| compound | symmetry | case | functional | remark | result | lab value |
|---|---|---|---|---|---|---|
| Ag2PtCuAl2 | C2 | on the lattice of Ir2PtCuAl2 | GGA-PBEsol | - | room-temperature resistivity 10 μΩ cm | - |
| Bi2Te3 | C2/m | - | r2SCAN+D3(BJ) | - | mean atomic volume 35 A^3/atom | Bi2Te3 (R-3m): volume 33.87 Å³/atom (diffraction) |
| Na2SnH6 | Fm-3m | - | GGA-PBEsol | - | B_0 19 GPa | - |
| Na2PdF6 | P-3m1 | - | HLE16 | - | mean electronic dielectric constant ε_∞ 2.405; orientationally averaged refractive index in the long-wavelength limit 1.551; optical birefringence (extraordinary minus ordinary) -0.112 | - |
| Ta3W2Cu | P4/mmm | - | HSE | - | heat of formation 0.0 eV atom⁻¹ | - |
| CuCNS | P63mc | +1% biaxial strain in the (10-10) plane | SCAN0 | - | computed electronic band gap 4.1 eV | unstrained CuCNS (P63mc): band gap 3.6 eV |
| BeZn3Te4 | P-4m2 | +1.2% biaxial strain in the (100) plane | DD-RSH-CAM+SOC | - | computed minimum vertical band gap 2.561 eV | - |
| indium monoselenide | C2/m | - | PET-OMat-S+D3(BJ) (machine-learned potential) | - | mean atomic volume 29 A^3/atom | - |
| Co4Mn3NiB4 | Amm2 | - | SevenNet-0 (machine-learned potential) | - | heat of formation -0.3 eV atom⁻¹ | - |
| Cu5SnSb | P4/mmm | - | GGA-PBEsol | without LO-TO splitting | highest optical phonon frequency at Γ 204 cm-1 | - |
| HfNi2Si2 | I4/mmm | at 15 GPa | GGA-PBEsol | without LO-TO splitting | highest optical phonon frequency at Γ 583 cm-1 | - |
| β-tellurium trioxide | - | uniaxially strained by +1.5% along [0001] | r²SCAN | - | computed minimum vertical band gap 1.852 eV | - |
| Sr4SbTe2Cl | I4/mmm | - | GGA-PBEsol | - | elastic stiffness coefficient c13 10.60 GPa; elastic stiffness coefficient c33 61.23 GPa; elastic stiffness coefficient c44 13.74 GPa; Poisson's ratio (Voigt–Reuss–Hill average) 0.243; polycrystalline P-wave velocity 3.594 km s⁻¹; aggregate shear-wave velocity V_S 2.094 km s⁻¹ | - |
| V6RuPd | Pm-3 | - | SevenNet-0 (machine-learned potential) | - | min. optical phonon freq. at Γ (imag. as negative) 117.8 cm-1 | - |
| ScWV4 | F-43m | - | GGA-PBEsol | without LO-TO splitting | highest optical phonon frequency at Γ 337 cm-1 | - |
| V2Pd5Rh | I4/mmm | - | GGA-PBEsol | - | B_0 225 GPa | - |